First-principles data

We ran Stillinger-Weber (force field) on Cd5 S4 Se1 (Cm) and found that its lowest optical phonon at the zone centre (negative if imaginary) is 88.29 cm⁻¹.

We ran DFT (PBE) on an atomically thin sheet of Pt1 Se2 and found that its lattice constant a is 3.747 Å, its mean distance to the nearest neighbour is 2.528 Å, its height between the outermost atoms is 2.617 Å, its shortest distance from Se to its first shell of neighbours is 2.528 Å and its longest distance from Se to its first shell of neighbours is 2.528 Å.

When Fe2 Mn1 Ni3 (Pmmm) (-0.75% equibiaxial strain in (100)) is calculated with PET-OMat-S (machine-learned potential), the volume is 11.3 Å³ per atom.

When Cd1 Na4 Tl3 (P-4m2) is calculated with WC (remark: doubtful), the density of states within about 0.2 eV of the Fermi level is 0.276 states/eV per atom.

When Pd1 Pt3 Sn4 Ti4 (P-43m) (applied [110]–[001] shear of +2.25%) is calculated with SCAN, the computed band gap is 0.86 eV.

When C1 Ge1 Pb1 Te1 (P3m1) (at the lattice parameters of PbGeCSe) is calculated with RPBE, the computed band gap is 0.00 eV.

When Li2TiMoO6 (R3) is calculated with HSE06 hybrid DFT, the computed smallest direct gap is 4.601 eV.

When Hg1 Te2 Zn1 (P-4m2) is calculated with r2SCAN meta-GGA, the volume is 31.8 Å³ per atom.

In experiments on unstrained Au7 Rb4 Sn2 (R-3m), the volume is 29.88 Å³/atom (diffraction). We ran WC on Au7 Rb4 Sn2 (R-3m) (+2.25% equibiaxial strain in (11-20)) and found that its volume is 30.4 Å³ per atom.

We ran MACE-MPA-0 (machine-learned potential) on Al3 In1 O6 (R3) ((0001)-plane biaxial strain: +2%, cell clamped out of plane) and found that its energy relative to the unstrained cell is 12.29 meV/atom and its mean in-plane stress, positive in tension is 9.681 GPa.

As measured, PbSe (Fm-3m) has a volume of 28.67 Å³/atom (298 K, diffraction). We ran r2SCAN meta-GGA on rock-salt PbSe (Fm-3m) and found that its volume is 29.5 Å³ per atom.

We ran HSE06 hybrid DFT on wurtzite SiGe (P63mc) (+2.4% uniaxial strain along [11-20]) (remark: doubtful: the step to a band edge, which was taken from another method's bands, may not hold here) and found that its computed smallest direct gap is 0.752 eV.